First-principles data

compound, symmetry, system, experiment, method, result
BaAl2Sb4, C2/m, (20-1) surface, -, r²SCAN+rVV10, surface energy σ 0.4 J/m²
LiNiPO4, Cmcm, -, -, r²SCAN+U, density 3.99 g/cm^3; E_hull (compound itself excluded from the hull) -13 meV per atom
SrLaZnTl, Cmcm, -, -, r²SCAN, modulus of rigidity 17 GPa; elastic modulus (E) 43 GPa
KSrCu2Sb2, "P-3m1, no. 164", -, -, r²SCAN+rVV10, modulus of rigidity 25 GPa; elastic modulus (E) 62 GPa
iron mononitride (FeN), "F-43m, no. 216", (110) slab, -, r²SCAN, VBM depth below vacuum 4.4 eV
LaZnSiH, P4/nmm, -, -, HSE06, computed band gap 0.0 eV
GeTeO5, "C2/c, no. 15", -, -, HSEsol, computed band gap 3.9 eV
CoMn3N4, "C2/m, no. 12", -, -, r²SCAN, density 6.61 g/cm^3; E_hull (compound itself excluded from the hull) 54 meV per atom; atomisation energy per atom 4.58 eV per atom; density of states at the Fermi energy 0.25 per eV per atom
LiRhTiO4, "Imma, no. 74", -, -, r²SCAN, computed band gap 1.4 eV
AgAsSe, "Pna21, no. 33", -, -, r²SCAN, ΔEf 0.0 eV per atom
Li2SiO3, Cmc21, -, volume 9.84 Å³/atom (diffraction), r²SCAN, average volume per atom 10 Å^3/atom
BiSbSe3, "R3m, no. 160", "carriers: holes, per-atom: 0.1", -, r²SCAN, r2SCAN Tc for p-type doping of 0.1 holes per atom 6.1 K; superconducting Tc from an anisotropic r2SCAN calculation at a hole concentration of 0.1 per atom 6.2 K; r2SCAN electron-phonon coupling constant λ at a doping of 0.1 holes per atom 0.95; logarithmic average phonon frequency ω_log at 0.1 holes per atom in r2SCAN 8.2 meV
Li5Cd4SnSb3, "P-42m, no. 111", "gap: HSE06, wavelength: 365, period: 100, width: 30, height: 150", -, "Meep, on r²SCAN with the gap of HSE06", 365 nm extinction ratio as a wire-grid polarizer 51.0 dB; wire-grid polarizer transmittance at 365 nm 59 %
K7BaHfNb7O24, "R3m, no. 160", -, -, r²SCAN, net magnetization 0.0 Bohr magnetons per atom
Li3Mn3Sn2, "Pn-3m, no. 224", "double counting: fixed, bands: r2scan, kelvin: 600", -, r²SCAN+DMFT at 600 K with a fixed double counting, relative change in resistivity for a tenfold reduction in the assumed scattering rate 3 %; DMFT power factor in the paramagnetic state at 600 K 1.6 μW/(cm K²); κe(600 K) from paramagnetic DMFT 3.3 W/(m K)
Tl2Pb2ZrO5, "C2/m, no. 12", -, -, r²SCANh, net magnetization 0.0 Bohr magnetons per atom